LDA gives ordered AlAs<sub>0.5</sub>Sb<sub>0.5</sub> [P-4m2, tetragonal] (-2% uniaxial deformation along [100]) a directionally averaged hole effective mass (harmonic mean) of 0.201 m_e, a ΔE vs. the undeformed cell of 3.352 meV atom⁻¹ and a tension-positive uniaxial stress of -2.097 GPa. PBE+U predicts that layered Li<sub>2</sub>MnO<sub>3</sub> [C2/m, monoclinic] (+0.8% uniaxial deformation along [010]) has a calculated direct gap E<sub>g</sub>,dir of 2.874 eV. Experimentally, unstrained Li2MnO3 (C2/m) has a band gap of 2.17 eV (powder, diffuse reflectance). PBE gives rutile TaO2 [P42/mnm] (-0.5% biaxial strain in the (001) plane) a mean atomic volume of 12 Å³/atom. Measurements on unstrained TaO2 (I41/a) find a volume of 11.31 Å³/atom (diffraction). SCAN predicts that TaVWC2 [R3m] has a mean atomic volume of 11 Å³/atom. PBEsol gives tin nitride (Sn<sub>3</sub>N<sub>4</sub>) [P31c, trigonal] a compression modulus of 118 GPa. In experiments on Sn3N4 (γ, spinel, Fd-3m), the bulk modulus is 149 GPa (equation of state). PBE gives In<sub>2</sub>GaP<sub>3</sub> [Imm2, orthorhombic] an E<sub>form</sub> of -0.3 eV per atom. PBE predicts that ordered Sn<sub>0.5</sub>Ge<sub>0.25</sub>Si<sub>0.25</sub> [P3m1, trigonal] ((0001) in-plane biaxial strain of +1.5%) has a lattice parameter along the a axis of 4.392 Å, a unit cell dimension c of 7.081 Å, a calculated density of 4.746 g/cm3, a mean nearest-neighbour (NN) spacing of 2.664 Å, a shortest Sn nearest-neighbour distance of 2.648 Å and a distance from Sn to its farthest first-shell neighbor of 2.701 Å. PBEsol+D3(BJ) gives LiC [Immm, orthorhombic] (+3% (010) biaxial strain, out-of-plane dimension fixed) a calculated direct gap E<sub>g</sub>,dir of 3.169 eV. PBEsol predicts that SnGeSi2O8 [Pmmm] (+0.5% uniaxial strain along [010]) has a lattice parameter along the a axis of 2.868 Å, a unit-cell edge length b of 6.230 Å, a unit cell dimension c of 6.302 Å, a calculated density of 5.537 g/cm3, a mean nearest-neighbour (NN) spacing of 1.834 Å and a shortest Ge nearest-neighbour distance of 1.907 Å. SevenNet-0 (machine-learned potential) predicts that Mg<sub>2</sub>ZrSiO<sub>6</sub> [R3, rhombohedral] (remark: without LO-TO splitting) has a highest optical phonon frequency at Γ of 681 1/cm. r2SCAN predicts that YSc<sub>3</sub>GaN<sub>5</sub> [R3m, rhombohedral] (in the YSc<sub>3</sub>InN<sub>5</sub> lattice) has a lowest q = 0 optical phonon frequency ν<sub>opt</sub> (minus sign if imaginary) of 51.51 1/cm. PBE+D4 gives Cu<sub>3</sub>Se<sub>2</sub> [P-42<sub>1</sub>m, tetragonal] ((001) in-plane biaxial strain of +1%) a D(E) averaged from about 0.2 eV below to about 0.2 eV above E<sub>F</sub> of 0.839 states/eV per atom.